First-principles data

## In5AlP6 (Pm), -1% biaxial strain in the (001) plane
PET-MAD-S 1.6+D3(BJ) (machine-learned potential) results
average volume per atom: 24.1 Å³/atom

## Ge₅Se₂Te₃ (R3̄m), P = 0.5 GPa
TPSS results
average volume per atom: 24.9 Å³/atom

## RuCoSi₄ (ruthenium cobalt silicide) (R3̄m), P = 6 GPa
DFT-PBEsol results
average DOS within approximately ±0.2 eV of the Fermi level: 0.347 states/eV per atom

## Cd₂Hg₂STe₃ (Pm)
DFT-PBEsol results
a-axis lattice constant: 6.319 angstrom
cell length b: 4.495 angstrom
lattice parameter c: 9.017 angstrom
theoretical density: 6.748 g/cm^3
⟨dNN⟩: 2.679 angstrom
cell angle beta (conventional cell): 90.02 °

## Pt₃Si₇ (platinum silicide) (Im3̄m)
DFT (LDA) results
average DOS within approximately ±0.4 eV of the Fermi level: 0.300 states/eV per atom

## GaN (gallium nitride), +1% strain applied along the [112̄0] axis
Stillinger-Weber (force field) results
average volume per atom: 11.5 Å³/atom
measured: unstrained GaN (P63mc): volume 11.52 Å³/atom (diffraction)

## B2NAs (C2/m)
rev-vdW-DF2 results
average volume per atom: 10.9 Å³/atom

## Pb4CI4 (I4/mmm)
PET-MAD-S 1.6 (machine-learned potential) results
elastic modulus C44: 7.14 GPa
Poisson's ratio from the Hill-averaged bulk and shear moduli: 0.377
polycrystalline longitudinal elastic wave velocity vl: 2.428 km s⁻¹
transverse sound velocity vt of the polycrystalline aggregate: 1.079 km s⁻¹
Debye temperature derived from elastic moduli: 114.2 K

## Ga₃AsSb₂ (I4̄m2), -1.2% strain applied along the [001] axis
DFT-PBEsol results
a-axis lattice constant: 4.244 angstrom
lattice parameter c: 17.62 angstrom
theoretical density: 5.521 g/cm^3
⟨dNN⟩: 2.562 angstrom
smallest first-neighbour distance of gallium: 2.506 angstrom
d_max from Ga to its first coordination shell: 2.620 angstrom

## HfRu₂NiSi₄ (hafnium ruthenium nickel silicide) (Pm), +1% strain applied along the [001] axis
WC results
average DOS within approximately ±0.2 eV of the Fermi level: 0.336 states/eV per atom

## Re₂SSe₃ (P3m1)
rev-vdW-DF2 results
heat of formation: -0.15 eV per atom

## SiAsCl (Ima2)
GW (G₀W₀@PBE) results
calculated smallest valence-to-conduction band gap at the same k-point: 2.174 eV

## Li₂RhNi₂C₂ (lithium rhodium nickel carbide) (Pbam)
DFT-PBE results
average volume per atom: 9.7 Å³/atom

## Mg₂SnSiN₄ (I4̄), +1.6% strain applied along the [001] axis
DFT (LDA) results
hole effective mass mh* harmonically averaged over directions: 1.121 m_e
E_strained − E_unstrained: 0.858 meV atom⁻¹
uniaxial stress (tension positive): 1.525 GPa

## γ-Ge₃N₄ (Fd3̄m)
DFT (LDA) results
theoretical density: 6.638 g/cm^3
⟨dNN⟩: 1.914 angstrom
a-axis lattice constant: 8.184 angstrom
minimum nearest-neighbour distance for Ge: 1.888 angstrom
measured: density 6.57 g/cm³ (γ, spinel), a = 8.213 Å (γ, spinel)

## MnFeBr₆ (manganese iron bromide) (R3)
DFT-r2SCAN results
max. atomic spin moment ms: 3.855 Bohr magnetons